- GaAl3N3P (P3m1): GGA-PBE elastic modulus C33 264.7 GPa, elastic modulus C44 70.57 GPa, Hill-averaged Poisson ratio 0.268, hardness (Vickers, empirical estimate) 11.93 GPa, longitudinal acoustic velocity (polycrystalline average) 8.293 km/s, aggregate shear-wave velocity VS 4.672 km/s
- triclinic Re₃S₄Cl (#2), 2D sheet, 1L: HSE06@PBE CBM depth below vacuum 5.0 eV
- (010) orthorhombic WNbO₄ surface (#65), 14.1 Å thick: optB88-vdW theoretical energy band gap 0.0 eV
- orthorhombic Hf₂TiVN₄ (#65): LDA (remark: doubtful: it includes the strain energy of another functional's geometry) enthalpy of formation -1.9 eV atom⁻¹
- monoclinic ordered Sb₂Se₁.₅Te₁.₅ (#12): GGA-PBE average volume per atom 32 A^3/atom
- (100) orthorhombic palladium diselenide surface, 12.6 Å thick: r²SCAN average DOS within approximately ±0.2 eV of the Fermi level 0.434 states/eV per atom
- (110) zinc-blende indium monobismuthide surface, 11.9 Å thick: GGA-PBE work function Φ 4.1 eV
- rhombohedral silver chromium disulfide (#160): rev-vdW-DF2 largest atomic spin magnetic moment 2.877 μB [measured: ordered moment 2.66 μB (for Cr, 1.5 K, neutron powder diffraction)]
- Sn3PbF8 (Pm-3m): PET-MAD-S 1.6 (machine-learned potential) Debye temperature (elastic) 251.6 K
- monoclinic SnPtS₄ (#10): PBE+D3(BJ) me* 0.47 mₑ
- monoclinic WGeSi (#12), point defect Si_Ge⁰, supercell of 36 atoms: r²SCAN avg. 1NN radial relaxation around the defect (+ outward, − inward) -0.023 angstrom, largest atomic shift in the host crystal 0.028 angstrom
- tetragonal YIrCoSi₂ (#119): GGA-PBE enthalpy of formation -1.0 eV atom⁻¹
- orthorhombic CuAl₄ (#71): RPBE+D3 average DOS within approximately ±0.2 eV of the Fermi level 0.401 states/eV per atom
- tetragonal ordered W₀.₅Mo₀.₅O₃ (#99), point defect W_Mo⁰, supercell of 32 atoms: HSE06 theoretical widest band gap in the vicinity of the Fermi level 1.311 eV, theoretical energy gap between occupied and unoccupied states 1.311 eV
- orthorhombic In₃NPAs (#44): SevenNet-0 (machine-learned potential) (remark: without LO-TO splitting) highest phonon wavenumber at q = 0 (without LO–TO splitting) 367 1/cm
- elemental bismuth, (11-20)-oriented slab, ca. 12 Å thick, outermost bismuth exchanged for tin: GGA-PBE average distance from each atom to its closest neighbor 3.027 angstrom, thickness between the outermost atoms 8.711 angstrom, substituent–host NN distance in the slab 3.015 angstrom
- orthorhombic Mo₃ReS₈ (#25), point defect Vac_S⁰ (site 3 of 4), vs. pure elements, 24 atoms/cell: PBE+D3(BJ) ΔEf 3.2 eV
- (100) tetragonal Tl₂FeGeTe₄ surface (#121), 4.1 Å thick: GGA-PBE largest atomic spin magnetic moment 3.162 μB
- (100) tetragonal RhAuPb₄ surface (#97), 13.9 Å thick: GGA-PBEsol average distance from each atom to its closest neighbor 2.838 angstrom, slab thickness between the outermost nuclei 12.67 angstrom, closest atom–atom distance 2.709 angstrom
- rutile TiO2 (P42/mnm), (100) surface, 11.6 Å film: LDA valence band maximum below the vacuum level 7.9 eV [measured: TiO2 (P42/mnm): ionisation energy 8 eV ((110) face)]
- CdSiNSb (P3m1), (11-20) surface, 7.8 Å film: GGA-PBEsol (remark: doubtful: it includes the strain energy of another functional's geometry) surface energy γ 0.4 J m⁻²
- Pb5S3Te2 (R-3m), (11-20) surface, 4.3 Å film: GGA-PBEsol average distance from each atom to its closest neighbor 2.757 angstrom, slab thickness between the outermost nuclei 2.347 angstrom, closest atom–atom distance 2.688 angstrom
- (111) cubic Mg₃Bi surface (#221), 15.8 Å thick: PBEsol+D3(BJ) work function Φ 3.7 eV
- orthorhombic LiBC₅ (#38), point defect Bᵢ⁰, vs. pure elements, 28 atoms/cell: GGA-PBEsol (remark: doubtful: it includes the strain energy of another functional's geometry) ΔEf 3.7 eV